DFT results

Calculations on Nb₂Si₆W (C222, No. 21) with PBEsol+DMFT yield a calculated band gap of 0.0 eV. Calculations on Al₄Ga₆N₁₂ScY (C2, No. 5) with RS-DDH yield a calculated band gap of 3.7 eV. With sX-LDA, we obtain for a (001) film of YIr4Ga6 (about 9 Å thick (on the ordered crystal's own axes)) a calculated band gap of 0.0 eV. With OFR2, we obtain for Co3Tl2O8 (C2/m) a calculated band gap of 0.0 eV. Calculations on rocksalt SSr(001) surface (9.0 Å thick film) with HSE06 yield a calculated band gap of 3.6 eV. Experiment gives bulk SSr (Fm-3m) a band gap of 4.1 eV. With evGW@r2SCAN, we obtain for Ag₂Al₂O₃S (C2, No. 5) a calculated band gap of 2.6 eV. Calculations on ordered LiMg₀.₅Zn₀.₅N(11-20) surface (R3m, No. 160) (8.7 Å thick film) with HSE06 yield a calculated band gap of 1.9 eV. With r²SCAN, we obtain for Ga₂MoO₈Sb (Cmmm, No. 65) (remark: not the ground state) a calculated band gap of 0.9 eV. Calculations on the (100) surface of SrCaTe4 (P4/nbm) (13.7 Å film) with sX-LDA yield a calculated band gap of 1.1 eV. With SOGGA, we obtain for In₅La₆Zn (Cmmm, No. 65) a calculated band gap of 0.0 eV. Calculations on AgCs₂NbS₄ (Fddd, No. 70) with HISS+SOC yield a calculated band gap of 3.6 eV. With HISS, we obtain for a (010) film of Tl4InI5 (about 10 Å thick, with Au for the outermost In) a calculated band gap of 2.2 eV.